Calculated properties

tetragonal AlTiTa$_2$N$_2$ [P4/nmm, #129] was studied in GGA-PBEsol, where its average DOS within approximately ±0.4 eV of the Fermi level equals 0.574 states/eV per atom, its G$_{Hill}$ equals 109.1 GPa, its Hill-averaged Young's modulus equals 276.8 GPa, its second-order elastic constant C$_{11}$ equals 386.5 GPa, its second-order elastic constant C$_{12}$ equals 218.8 GPa and its second-order elastic constant C$_{13}$ equals 150.1 GPa.

Within GGA-PBEsol, orthorhombic Cs$_2$P$_2$SO$_5$ [Imm2, #44] (under biaxial strain of -1% in the (001) plane) is found to have a mean atomic volume of 23.1 Å^3/atom.

WTi4 [C2/m] was studied in HSE06 hybrid DFT, where its calculated energy gap equals 0.00 eV.

Within mBEEF, HfAg5 [P4/mmm] (+2% biaxial strain in the (001) plane) (remark: doubtful) is found to have a strain energy of 3.667 meV per atom.

Within OFR2, CaRh3GaGe [P-6m2] is found to have an average DOS within approximately ±0.4 eV of the Fermi level of 0.470 states/eV per atom.

tetragonal Zn$_2$Ni$_3$Mo [P4/mmm, #123] was studied in PET-OMat-S (machine-learned potential), where its lowest Γ-point phonon frequency excluding acoustic modes (imaginary reported as negative) equals 99.85 cm⁻¹.

orthorhombic CdHgSSe [Pmm2, #25] was studied in PET-OMAD-S (machine-learned potential), where its lowest Γ-point phonon frequency excluding acoustic modes (imaginary reported as negative) equals 26.38 cm⁻¹.

Within PET-OMat-S (machine-learned potential), Mg4Rh3Ir [R-3m] is found to have a ΔH$_f$ of -0.39 eV atom⁻¹.

tetragonal CuRh$_4$ [I4/m, #87] was studied in WC (remark: doubtful: it includes the strain energy of another functional's geometry), where its ΔH$_f$ equals 0.04 eV atom⁻¹.

Within SOGGA, orthorhombic CdLiCsTeSe [C222$_1$, #20] is found to have a mean atomic volume of 29.8 Å^3/atom.

Within revPBE0, rhombohedral Bi$_2$AgK$_2$Rb$_3$ [R$\bar{3}$m, #166] is found to have a calculated energy gap of 1.22 eV.

tetragonal Pd$_2$Nb$_3$ [I4/mmm, #139] (under biaxial strain of -1.5% in the (001) plane) was studied in HSE06 hybrid DFT, where its average DOS within approximately ±0.2 eV of the Fermi level equals 0.577 states/eV per atom, its strain energy equals 8.470 meV per atom and its mean in-plane normal stress in the tension-positive convention equals -5.849 GPa.

tetragonal Mg$_4$KSb$_3$ [P4/mmm, #123] (at p = 2 GPa) was studied in HSE06 hybrid DFT (remark: without LO-TO splitting), where its maximum zone-center phonon frequency (no LO-TO splitting) equals 291 cm⁻¹.

Cu2ZnSnSe4 [I-42m] was studied in GGA-PBEsol, where its D$_{calc}$ equals 5.730 g cm⁻³, its mean nearest-neighbor separation equals 2.420 angstrom, its lattice parameter a equals 5.666 angstrom, its cell length c equals 11.32 angstrom and its average Sn-site bond length (4 nearest neighbors) equals 2.593 angstrom. Measurements on it find a density of 5.675 g/cm³ (stannite, 300 K, X-ray) and a = 5.692 Å (polycrystal, powder X-ray diffraction).

Pd2PtAu [P4/mmm] was studied in RPA@PBEsol (remark: doubtful: it includes the strain energy of another functional's geometry), where its ΔH$_f$ equals -0.05 eV atom⁻¹.

Within optB86b-vdW, cubic GaPd$_2$Mn [Fm$\bar{3}$m, #225] is found to have a ΔH$_f$ of -0.42 eV atom⁻¹. When it is measured, the formation enthalpy is -218 kJ/mol, or -0.565 eV/atom (L21).